Simulation summary

- Mn13Fe3 (space group Amm2), +1.2% biaxial strain in the (100) plane: PBEsol (remark: doubtful) magnetization M 0.07 μ_B/atom
- CdSnSTe (space group Cm): OFR2 cell volume per atom 25.4 Å3/atom
- InCuGa2O4 (space group P-6m2, hexagonal): LAK (remark: doubtful: the gap is so narrow that the bands may be crossed or inverted) calculated bandgap 0.11 eV
- Ca3SiO (space group Imma, orthorhombic): HSE06 calculated bandgap 0.63 eV [experiment: band gap 0.87 eV (powder, diffuse reflectance)]
- Cu3AgNb4O12 (space group P1, triclinic), at p = 7.5 GPa: HSE06 calculated bandgap 1.96 eV
- AlBSb2 (space group R3m, rhombohedral): PBEsol mass per unit volume 5.016 g cm⁻³, average nearest-neighbor distance 2.379 Å, cell length a 3.993 Å, lattice parameter c 20.24 Å, average distance from the Al site to its 4 nearest neighbors 2.585 Å
- C2H8FN4O4P (space group Cc, monoclinic), uniaxial [001] strain of -0.8%: DD-r²SCANH calculated bandgap 9.30 eV
- Ti2In3 (space group P4/m, tetragonal): MACE-MPA-0 (machine-learned potential) (remark: without LO-TO splitting) top zone-centre optical mode 202 cm⁻¹